## VSO3F (#14)
PBE+U results
cell volume per atom: 13.2 A^3/atom

## strontium yttrium cobalt oxide (SrY2CoO5) (#71), -1.2% (001) biaxial strain
PBEsol results
remark: doubtful: the k-mesh, or the interpolation on it, may be too coarse
maximum local spin moment: 1.686 μ_B

## lanthanum bismuth gallium oxide (LaBiGa2O6) (#146)
BLYP results
cell volume per atom: 13.1 A^3/atom

## GeSi5 (#44), 2 GPa
LDA results
cell volume per atom: 19.5 A^3/atom

## Ba2NbZrO6 (P4/mmm), -4.5% biaxial strain in the (100) plane
PBE results
DOS at the Fermi level: 0.183 states/eV per atom

## NbTa2CN2 (#8), 67% unlike-species pairs, Cm ordering
optB88-vdW results
remark: doubtful: it includes the strain energy of another functional's geometry
ΔE vs. Pm order: 4.993 meV per atom

## ordered Sr1.5Ca1.5AuZn0.5Hg0.5 (#38)
PBEsol results
lattice parameter along the a axis: 4.346 Å
b-axis length: 11.75 Å
cell length c: 11.74 Å
D_calc: 5.778 g/cc
average distance from each atom to its closest neighbor: 3.141 Å
minimum distance from Au to its nearest neighbors: 2.985 Å

## perovskite-type Sc3BIn
WC results
density of states within about 0.2 eV of the Fermi energy: 0.954 states/eV per atom

## dibismuth tritelluride (Bi2Te3), atomically thin sheet
LDA results
softest optical mode frequency at q = 0 (negative if unstable): 39.37 1/cm

## t-hafnium(IV) oxide, -3.6% (001) biaxial strain
PBEsol results
lattice parameter along the a axis: 3.442 Å
cell length c: 5.243 Å
D_calc: 11.25 g/cc
average distance from each atom to its closest neighbor: 2.038 Å
minimum distance from O to its nearest neighbors: 2.038 Å
maximum first-shell bond length around oxygen: 2.622 Å
measured: unstrained HfO2 (phase not stated): density = 10.108 g/cm³ (X-ray diffraction)

## W3Ag intermetallic (#10), -3% uniaxial deformation along [010]
PBE results
cell volume per atom: 16.4 A^3/atom

## niobium(IV) selenide (NbSe2), atomically thin sheet, ε_biax = -0.75% in plane
r2SCAN results
electron work function: 5.69 eV

## In2AlBi3 intermetallic (#156)
PBEsol+D3(BJ) results
density of states within about 0.2 eV of the Fermi energy: 0.068 states/eV per atom

## Cr3PbP (P-421m), on the lattice of Cr3SnP
r²SCAN+rVV10 results
remark: doubtful
magnetic moment: 0.16 μB/atom

## cesium rubidium chromium oxide (Cs3RbCr2O5) (#8)
PBE+U results
magnetic moment: 0.55 μB/atom

## titanium tungsten oxide (TiWO5) (#6)
r²SCAN+rVV10 results
remark: doubtful: it includes the strain energy of another functional's geometry
formation energy: -2.69 eV atom⁻¹

## Si2CGe (P3m1), +2% biaxial strain in the (0001) plane
PW91 results
density of states within about 0.2 eV of the Fermi energy: 0.112 states/eV per atom

## Mg2SnSiO6 (R3), +3.6% uniaxial strain along [0001]
HSEsol results
computed band-gap energy: 4.95 eV

## potassium tetrathioantimonate (K3SbS4) (#217)
MACE-MPA-0 (machine-learned potential) results
cell volume per atom: 31.0 A^3/atom
measured: K3SbS4 (Cmc21): volume = 29.12 Å³/atom (diffraction)

## indium gallium nitride (InGa2N3) (#146)
PBE0@PBE results
computed minimum direct energy gap: 2.381 eV

## Ni2PBr (P-4m2)
PBEsol results
cell volume per atom: 16.7 A^3/atom

## TmAg2In intermetallic (#225)
PBE+U results
cell volume per atom: 21.9 A^3/atom
measured: volume = 20.24 Å³/atom (diffraction)

## gadolinium orthoaluminate (GdAlO3) (#167), +1% uniaxial deformation along [1-100]
MACE-MPA-0+D3(BJ) (machine-learned potential) results
cell volume per atom: 10.3 A^3/atom
measured: unstrained GdAlO3 (Pnma): volume = 10.38 Å³/atom (295 K, diffraction)

## tantalum niobium nitride (Ta2NbN3) (#156)
r2SCAN results
density of states within about 0.4 eV of the Fermi energy: 0.252 states/eV per atom

## NiV2O6, sheet
PBEsol results
electron affinity: 5.35 eV

## ordered Cd0.25Zn0.75O (#160)
MACE-MPA-0+D3(BJ) (machine-learned potential) results
compression modulus: 120 GPa

## HfTeSe2, atomically thin sheet
PBE results
electron work function: 4.86 eV

## TiNbNi4Al2 intermetallic (#166)
PET-OMat-S (machine-learned potential) results
formation energy: -0.53 eV atom⁻¹

## Al6InN5As2 (#44)
PBEsol results
cell volume per atom: 13.8 A^3/atom

## nickelous chloride (NiCl2) (#164)
r2SCAN results
remark: doubtful: it includes the strain energy of another functional's geometry
total-energy difference E − E_R-3m: 0.65 meV per atom

## TiVSi4 (P21/m)
r2SCAN results
lattice parameter along the a axis: 6.810 Å
b-axis length: 3.550 Å
cell length c: 6.931 Å
D_calc: 4.327 g/cc
average distance from each atom to its closest neighbor: 2.466 Å
lattice parameter β (conventional cell): 104.7 degrees

## SnPb2SeTe2 (#164)
HSEsol results
computed minimum direct energy gap: 0.725 eV